Computed values

Zn2P2Se6 in R-3; hybrid DFT (HSE06); theoretical band gap 2.22 eV
NbN in P-62m; DFT (r2SCAN); phonon-limited resistivity at 300 K along the best direction in r2SCAN 13.70 μΩ cm; ratio of the highest to the lowest resistivity by direction in r2SCAN 1.12; phonon-limited resistivity at 77 K by Ziman's formula in r2SCAN 0.94 μΩ cm; rise of the phonon-limited resistivity with temperature at 300 K in r2SCAN 0.46 % per K; Drude lifetime of the electrons at 300 K in r2SCAN 37.0 fs; plasma energy in r2SCAN 3.05 eV [lab value: NbN (Fm-3m): plasma energy = 8.89 eV (film, Drude-Lorentz fit to a published dielectric function)]
ordered Rb<sub>0.5</sub>Na<sub>0.5</sub>SnP in P-6m2, gap: HSE06, wavelength: 589, thickness: 500; DFT (r2SCAN); theoretical Kane energy of the transition across the least direct gap 2.20 eV
YbAuTl in P-62m; DFT (r2SCAN); density 13.34 g/cm³; energy above competing phases 19 meV/atom; cohesive energy 3.14 eV/atom; states at Fermi level 0.98 per eV per atom
Li2SnSe3 in Cc; r²SCAN+rVV10 (remark: without LO-TO splitting); top optical phonon 391 cm⁻¹
Cs<sub>2</sub>AgGeCl<sub>5</sub> in Cm; DFT (r2SCAN); hole mass in the heaviest direction 15.71 mₑ; holes' distance to the next band at their edge 0.57 eV; electrons' least distance to the next band, among the states near their edge 0.77 eV; holes' least distance to the next band, among the states near their edge 0.51 eV; distance from the electrons' edge to the other spin's 0.00 eV; distance from the holes' edge to the other spin's 0.00 eV
KNaH2 in Fd-3m; hybrid DFT (HSE06); theoretical least direct gap 4.76 eV
ThOSe in P4/nmm; DFT (r2SCAN); density 9.41 g/cm³; energy above competing phases -98 meV/atom; cohesive energy 6.98 eV/atom [lab value: density = 9.49 g/cm³ (PbFCl type, X-ray density, X-ray diffraction)]
CaBe2Ge2 in P-3m1; DFT (r2SCAN); energy of formation -0.10 eV per atom
antifluorite K<sub>2</sub>O; r²SCAN+rVV10; energy of formation -1.22 eV per atom [lab value: formation enthalpy = -363 kJ/mol (cubic)]
Pd<sub>2</sub>BiSb in P-6m2; DFT (r2SCAN); net moment 0.00 μB per atom
AsTeI in P3m1; DFT (r2SCAN); hole mass in the heaviest direction 0.78 mₑ; holes' distance to the next band at their edge 0.75 eV; electrons' least distance to the next band, among the states near their edge 0.26 eV; holes' least distance to the next band, among the states near their edge 0.62 eV; mean hole mass within the layers in r2SCAN 0.48 mₑ
BiSbI<sub>6</sub> in P312; hybrid DFT (HSE06); theoretical band gap 2.53 eV
Y2BeGe2 in P4/mbm; anisotropic Eliashberg theory in PBEsol; superconducting temperature by anisotropic Eliashberg theory 0.2 K
Li2MgH4 in P4122; Boltzmann transport with scattering in proportion to the density of states (r²SCAN's bands fitted to HSE06's, with spin-orbit coupling); Seebeck coefficient with 10²¹ electrons per cm³ at 600 K, with scattering in proportion to the density of states -51 μV/K; Seebeck coefficient with 10²¹ holes per cm³ at 600 K, with scattering in proportion to the density of states 24 μV/K
BaIn2Br4 in Pmmn; r²SCAN+rVV10; volume 33.0 Å³ per atom
AgZnAl in Pnma; DFT (r2SCAN); volume 15.7 Å³ per atom
Mg<sub>2</sub>BeBr<sub>6</sub> in P-31m; rev-vdW-DF2; energy of formation -1.28 eV per atom
Li<sub>3</sub>(N<sub>3</sub>)Cl<sub>2</sub> in C2/m, compare: mixture; RPBE against the same mixture; energy in RPBE above the mixture of its competing phases 47 meV per atom
Sc<sub>5</sub>Pt<sub>2</sub> in C2/c; PBE, from the Fermi surface; mean plasma frequency 1.75 eV
LaBi<sub>3</sub>S<sub>6</sub> in Pmn2<sub>1</sub>; r²SCAN+rVV10; energy of formation -0.97 eV per atom
SnS<sub>2</sub> in I4<sub>1</sub>/amd; r²SCAN, of the electrons alone, at long wavelengths; birefringence 0.202; refractive index 2.890 [lab value: SnS2 (CdI2 type, P-3m1): size of the birefringence = 0.69 (single crystal, at 690 nm); SnS2 (P-3m1): refractive index = 2.85 (at 589 nm, middle principal value)]
Pd2As in Cmc21; r²SCAN, from the optical spectrum; plasma energy of the free electrons 2.94 eV
Ti2CuN in P63/mmc; anisotropic Eliashberg theory in r²SCAN; superconducting temperature by anisotropic Eliashberg theory in r2SCAN 0.4 K